When ZrNi₄Zn (F-43m, no. 216) is calculated with r²SCAN, the ΔE_f is -0.40 eV per atom.
We ran r²SCAN on Sc₃HfSi₄O₁₃N (C2/m, no. 12) and found that its ΔE_f is -3.27 eV per atom.
We ran r²SCAN on BeGeS₂Cl₂ (I4₁/a, no. 88) and found that its ΔE_f is -0.99 eV per atom.
We ran r²SCAN on AgHgBeInTe₄ (I-4, no. 82) and found that its ΔE_f is -0.32 eV per atom.
When Ta₈MoGa₂Sn (P4₂/mmc, no. 131) is calculated with r²SCAN, the ΔE_f is -0.12 eV per atom.
When CIPS (CuInP₂S₆) (Cc, no. 9) is calculated with r²SCAN+rVV10, the ΔE_f is -0.45 eV per atom.
When Ba₂Zn₂BrF₇ (P2₁/m, no. 11) is calculated with r²SCAN, the ΔE_f is -3.21 eV per atom.
We ran r²SCAN on LiIr3O8 (Cmmm) and found that its ΔE_f is -1.03 eV per atom.
When CrTi₂V₂O₈ (P1, no. 1) is calculated with r²SCAN+U, the ΔE_f is -2.79 eV per atom.
When Tl₄TiO₄ (Pnma, no. 62) is calculated with r²SCAN+rVV10, the ΔE_f is -1.58 eV per atom.
We ran r²SCAN on ZrTa₂O₇ (C2, no. 5) and found that its ΔE_f is -3.27 eV per atom.
We ran r²SCAN on Ti₂Pt₉Sn (P-3m1, no. 164) and found that its ΔE_f is -0.74 eV per atom.
When ordered Hf₀.₅Ti₀.₅O₂ (P2₁/c, no. 14) is calculated with r²SCAN, the ΔE_f is -3.52 eV per atom. As measured, HfTiO4 (orthorhombic alpha-PbO2 type, disordered, Pbcn) has a formation enthalpy of -2034 kJ/mol, or -3.513 eV/atom (powder, 298 K, oxide-melt solution calorimetry with tabulated oxide enthalpies).
We ran r²SCAN+rVV10 on Ga₂SnTe₄ (I4, no. 79) and found that its ΔE_f is -0.32 eV per atom.
When BeGeN₂ (P-42c, no. 112) is calculated with r²SCAN, the ΔE_f is -0.76 eV per atom.
When CuMg2AlS4 (Pmn21) is calculated with r²SCAN, the ΔE_f is -1.31 eV per atom.
We ran r²SCAN on BaYb3O4 (R-3m) and found that its ΔE_f is -3.03 eV per atom.
We ran HSE on MgAs₂O₄ (P4₂/mbc, no. 135) and found that its ΔE_f is -1.72 eV per atom.
We ran r²SCAN on SrTa₄O₈ (R3m, no. 160) and found that its ΔE_f is -2.62 eV per atom.
We ran r²SCAN on Ac2Te3S2 (Cmcm) and found that its ΔE_f is -1.69 eV per atom.
We ran r²SCAN+rVV10 on Ba₈InGaSb₆O₂₄ (I-4m2, no. 119) and found that its ΔE_f is -2.38 eV per atom.
When NiMn₅N₅ (P4/mmm, no. 123) is calculated with GGA-PBEsol, the ΔE_f is -0.30 eV per atom.
We ran r²SCAN+U on Pt₂TiO₆ (P321, no. 150) and found that its ΔE_f is -1.53 eV per atom.
We ran r²SCAN on Os₁₅PdSi₁₆ (R3, no. 146) and found that its ΔE_f is -0.36 eV per atom.